Simulation summary

Mn2ZrTiO6 in R3
functional: MACE-MPA-0 (machine-learned potential)
V/N: 12.2 Å³ per atom

wurtzite MgTe in P63mc
functional: r²SCAN
V/N: 33.8 Å³ per atom
experimental value: volume = 33.00 Å³/atom (diffraction)